Calculated properties

B1 AlN
functional: r2SCANh
theoretical Eg^dir: 7.417 eV
measured: AlN (F-43m): smallest direct gap 5.93 eV (film, spectroscopic ellipsometry)

Ga3AlPAs3 (P3m1, No. 156), under biaxial strain of +2% in the (10-10) plane
functional: HSE06
theoretical Eg^dir: 1.518 eV

Zn4InAlO7 (P63/mmc)
functional: PBEsol
theoretical Eg^dir: 1.207 eV

Rb3TaTe4 (I-43m), +3.6% biaxial strain in the (001) plane, other dimensions held
functional: HSE06
theoretical Eg^dir: 2.112 eV
hole effective mass (harmonic mean over directions): 0.958 m0
E_strained − E_unstrained: 9.379 meV/atom
mean in-plane normal stress in the tension-positive convention: 0.824 GPa

Se (P21, No. 4)
functional: rev-vdW-DF2
theoretical Eg^dir: 0.695 eV
measured: Se (P3221): smallest direct gap 1.95 eV (at an unstated temperature)

Tl3AsSe3 (R3m, No. 160), +0.75% [1-100] uniaxial strain
functional: HSE06@PBE
theoretical Eg^dir: 0.745 eV
measured: unstrained Tl3AsSe3 (R3m): band gap 1.3 eV

Ga2TeSe (P-3m1), at 8 GPa
functional: TASK
theoretical Eg^dir: 1.500 eV
measured: GaTe0.5Se0.5 (alloy, monoclinic, C2/m): band gap 1.8 eV (nanostructure, photoluminescence)

C16H24Cl2N2O4 (P-1)
functional: HSE06+D3
theoretical Eg^dir: 2.596 eV

BeCdSe2 (I-42d)
functional: LDA
theoretical Eg^dir: 1.819 eV

C10H8BrN3O2 (P21/m, No. 11), under biaxial strain of -1% in the (001) plane
functional: GW (G₀W₀@r2SCAN)
theoretical Eg^dir: 4.864 eV

Sn2HgZn2Te5 (R3m, No. 160)
functional: HSE06
theoretical Eg^dir: 0.876 eV

cinnabar (HgS) (P3221), -0.75% biaxial strain in the (11-20) plane
functional: r2SCANh
theoretical Eg^dir: 2.527 eV
measured: unstrained HgS (red HgS, P3121): band gap 2.1 eV

Ag2CdSiS2Se2 (C2, No. 5)
functional: B3LYP
theoretical Eg^dir: 2.147 eV

C4H21NO6 (P21/m, No. 11), P = 2 GPa
functional: optB88-vdW
theoretical Eg^dir: 5.018 eV

RbHg2GaTe4 (I222, No. 23), constrained to the RbHg2InTe4 lattice
functional: DSH
theoretical Eg^dir: 2.152 eV

InGaAl3Sb5 (Cm, No. 8), under biaxial strain of +1.6% in the (001) plane, other dimensions fixed
functional: HSE06
theoretical Eg^dir: 1.119 eV